formula; symmetry; case; method; calculated lowest direct band-gap energy E_dir [eV]; observed
Mg3ZnS2Se2; I4/mmm; +2.25% uniaxial strain along [100], other dimensions held; DFT (PBE); 1.108; -
monoclinic aluminium sulphide; Cc, monoclinic; lattice fixed to that of Ga2S3; HSE06@PBE; 4.022; unstrained Al2S3 (P61): band gap = 4.1 eV
Mo2S2SeTe; -; atomically thin sheet; hybrid DFT (HSE06); 1.903; -
triclinic BaPb2As2O8; P1, triclinic; -2% (010) biaxial strain; RPBE; 3.833; -
tetragonal LuGaO3; I4/mcm, tetragonal; lattice fixed to that of LuAlO3; DFT (PBE); 3.804; -
rhombohedral antimony tritelluride; R-3m, rhombohedral; at 4 GPa; PBE0; 0.306; -
monoclinic HfPtSe4; P2/m, monoclinic; -; r²SCAN+rVV10; 0.642; -
GaAlO3; R3c; +2.4% biaxial strain in the (0001) plane, other dimensions held; PBE0@PBE; 5.833; GaAlO3 (alloy, R-3c): band gap = 6.45 eV (film, XPS energy-loss onset)
ThTi2O6; C2/c; -; BLYP; 3.358; -
trigonal InGa4AlSb6; P3m1, trigonal; -; r²SCANh; 0.599; -
tetragonal strontium magnesium tetrafluoride; P4/mmm, tetragonal; -; HSE06@PBE; 7.958; -
tetragonal HgClI; P-4m2, tetragonal; strained +1.5% in shear between [100] and [001]; HSE06@PBE; 1.647; -